Calculated properties

Task: estimate the r2SCAN result for orthorhombic CrVB₄ (space group Immm).
Answer: ρλ product along the least favorable axis 15.0 ×10⁻¹⁶ Ω m²

Q: What does r2SCAN give for KCaCl3 (space group Pm-3m)?
A: The r2SCAN band gap without spin-orbit coupling is 5.56 eV.

Task: estimate the r2SCAN result for orthorhombic Pt₃CoSc₄ (space group Pmmm).
Answer: maximum spin moment within an atomic sphere 1.63 μ_B

Q: What does r2SCAN give for tetragonal RuNiNb₆ (space group I4/mmm)?
A: The reflectance (λ = 450 nm) is 59 %, the reflectance (λ = 550 nm) is 66 %, the reflectance (λ = 633 nm) is 67 % and the reflectance (λ = 650 nm) is 67 %.

Task: estimate the r2SCAN result for rhombohedral HfSrAs₂ (space group R3̄m).
Answer: color coordinate L* 72, a* value -5, colour coordinate b* 18 and C* 18

Task: estimate the r2SCAN result for monoclinic ZnAu₃Ag₄ (space group C2/m).
Answer: DOS(EF) 0.26 per eV per atom

Q: What does r2SCAN+rVV10 shifted to the HSE06 gap give for orthorhombic AlCaRbTe₃ (space group Cmcm)?
A: The refractive index along the a axis at 589 nm is 2.52, the refractive index along the b axis at 589 nm is 2.45 and the c-axis refractive index at 589 nm is 2.54.

Experimentally, CoFeMnGe (F-43m) has a saturation moment per atom of 1.052 μB (5 K, SQUID magnetometry).
Q: What does r2SCAN+SOC give for quaternary Heusler CoFeMnGe?
A: The spin contribution to the magnetization is 1.03 T.

Q: What does r2SCAN+U+rVV10 give for triclinic V₅NaBr₁₂ (space group P1)?
A: The in-plane hole mass is 11 m₀, the density-of-states mass md* for holes is 9.0 m₀, the valence band effective density of states Nv at 300 K is 6.8e+20 cm⁻³, the valence-band separation Ev1 − Ev2 within the VBM spin channel is 0.01 eV and the energy separation between the spin-up and spin-down valence-band maxima is 0.25 eV.

Q: What does r2SCAN give for tetragonal PdLaBN (space group P4/nmm)?
A: The color coordinate L* is 57, the a* value is 16, the colour coordinate b* is -6 and the C* is 17.

Q: What does r2SCAN give for orthorhombic FeTi₃ (space group Cmcm)?
A: The mean net atomic charge of Ti from Bader analysis is 0.71 e and the mean net atomic charge of Fe from Bader analysis is -2.13 e.

Task: estimate the r2SCAN result for monoclinic Pd₈SbAs₂ (space group C2/m).
Answer: calculated Eg 0.0 eV

Task: estimate the r2SCAN shifted to the HSE06 gap+SOC result for orthorhombic CuBiLa₂Se₅ (space group Cmc2₁).
Answer: calculated offset of the absorption onset above the band gap 0.22 eV, photon energy at which the direct absorption coefficient reaches 10 μm⁻¹ 1.52 eV, optical absorption coefficient for vertical transitions at a wavelength of 589 nm 21 per μm and ideal solar cell efficiency for a 0.5 μm thick absorber with direct absorption only 18.1 %

Q: What does r2SCAN+SOC give for orthorhombic GaScCa₂Se₅ (space group Cmc2₁)?
A: The r²SCAN energy gap with spin-orbit interaction is 1.63 eV.

Task: estimate the r2SCAN+U result for MgScVO4 (space group C2/m).
Answer: conduction-band density-of-states effective mass 20 m₀, 300 K effective density of conduction-band states NC 2.2e+21 cm⁻³, energy distance to the next-lowest conduction band with the same spin orientation 0.00 eV, effective mass of a hole (m*h) 16 m₀, density-of-states mass md* for holes 14 m₀ and valence band effective density of states Nv at 300 K 1.3e+21 cm⁻³

As measured, Bi2S3 (Pnma) has an electron mass of 0.76 m_e (polycrystal, 3.4e+19 carriers per cm³, 295 K).
Task: estimate the r2SCAN+rVV10 result for rhombohedral Bi₂S₃ (space group R3̄m).
Answer: electron effective mass 0.26 m₀